DFT results

According to TASK, 3R-silver gallate (-0.8% uniaxial strain along [0001]) has a CBM effective mass of 0.39 m0. At the PBEsol+DMFT level, Mg3HfTi2Ag6 (Cmmm) (+2% uniaxial strain along [100], other dimensions held) shows a highest long-lived on-site d-electron moment in the paramagnetic (PM) phase of 0.818 Bohr magnetons, a largest instantaneous d-electron local moment of 1.827 Bohr magnetons and a m*/m_band of 1.577. According to r2SCAN+SOC, FeGa (Pm3̄m) (on the lattice of AgGa) has a magnetic moment of 1.5 Bohr magnetons per atom. At the HSEsol level, Zr₂Ta₃Cr (R3̄m) (+2.4% uniaxial strain along [1-100]) shows a calculated VBM–CBM gap of 0.0 eV. At the r2SCAN level, NbTa₂Ge₂Si₄ (Fmm2) shows an E_f of -0.3 eV atom⁻¹. At the DD-RSH-CAM level, K2CdSnBr6 (R3) shows a calculated lowest direct bandgap of 3.801 eV. According to HSE06, Hf₂SiNi₄Ge₄ (Immm) has an E_f of -0.4 eV atom⁻¹. At the PBEsol level, La₆UO₁₂ (R3̄) shows a unit-cell edge length a of 10.39 angstrom, a unit cell dimension c of 9.909 angstrom, a density ρ of 6.796 g/cm3 and an average nearest-neighbour interatomic distance of 2.251 angstrom. Experimentally, it has a = 10.468, c = 9.982 Å (diffraction). At the BEEF-vdW level, MoPdPt (Cmmm) shows a DOS within ~0.2 eV of E_F of 0.844 states/eV per atom. According to PET-OMat-S (machine-learned potential), BeHgCuSe3 (Imm2) has a lowest optical phonon frequency at Γ (imaginary shown as negative) of 35.89 cm-1. According to PBEsol, Y2WO6 (C2/m) has an average Y-site bond length (first coordination sphere) of 2.371 angstrom. According to GW (G₀W₀@r2SCAN), Pb₃CdS₂Se₂ (R3m) has a calculated lowest direct bandgap of 1.030 eV. At the HSE06 level, GaIn₅As₃Sb₃ (Pmm2) (+1.2% uniaxial strain along [100]) shows a calculated lowest direct bandgap of 0.175 eV. At the PBEsol level, Ag₂O₃ (silver sesquioxide) (Fdd2) (+2% biaxial strain in the (100) plane) shows an atomic volume of 13 Å3/atom. In experiments on unstrained Ag2O3 (Fdd2), the volume is 12.36 Å³/atom (diffraction). At the rVV10 level, He (helium) (Fm3̄m) (at 4.5 GPa) shows a calculated lowest direct bandgap of 19.16 eV. At the AK13 level, SrAg₂GeS₂Se₂ (P2₁2₁2) shows a calculated VBM–CBM gap of 1.4 eV. According to LDA, Ru₂Ir₉Co (P4/mmm) (at 3 GPa) has a DOS within ~0.4 eV of E_F of 1.012 states/eV per atom and a largest single-site spin moment (m_max) of 0.001 Bohr magnetons. At the vdW-DF3-opt1 level, K2SrPbSn2O7 (P3) (remark: doubtful) shows a reciprocal of the direction-averaged inverse hole effective mass of 5.460 m0. According to revTPSS, Ta₆Mo (I4/mmm) (at 6 GPa) has a DOS within ~0.2 eV of E_F of 1.149 states/eV per atom. At the AM05 level, MnSn2 (I4/mcm) (spins 120° spiral) shows a DOS within ~0.4 eV of E_F of 0.934 states/eV per atom, a largest single-site spin moment (m_max) of 1.949 Bohr magnetons and an energy difference ΔE with respect to the FM-initialised solution of 161.5 meV per Mn atom. Measurements on MnSn2 (tetragonal, I4/mcm) find an ordered moment of 2.3 μB (for Mn, neutron diffraction). At the PET-OMAD-S (machine-learned potential) level, Sb₂Te₃ (diantimony tritelluride) (R3̄c) (remark: doubtful: the cell is unstable against strain in DFT) shows an elastic stiffness constant C44 of 12.21 GPa, a ν_H of 0.389, a longitudinal wave velocity of the polycrystalline aggregate of 2.869 km s⁻¹, a polycrystalline transverse sound velocity of 1.222 km s⁻¹ and a Θ_D (elastic) of 125.9 K. In the lab, Sb2Te3 (R-3m) shows a longitudinal speed of sound of 2.95 km/s (polycrystal, 300 K, resonant ultrasound), a transverse speed of sound of 1.75 km/s (polycrystal, 300 K, resonant ultrasound) and a Debye temperature of 160 K. According to r2SCAN, ZnAlInS₂Te₂ (C2) (remark: doubtful) has a reciprocal of the direction-averaged inverse hole effective mass of 0.385 m0. According to SCAN+rVV10, Hf3Zr5C4S2O2 (Pm) (remark: doubtful: it includes the strain energy of another functional's geometry) has an E_f of -1.8 eV atom⁻¹. At the PBEsol level, Hf2Nb2Ge3 (R-3m) shows an E_f of -0.3 eV atom⁻¹.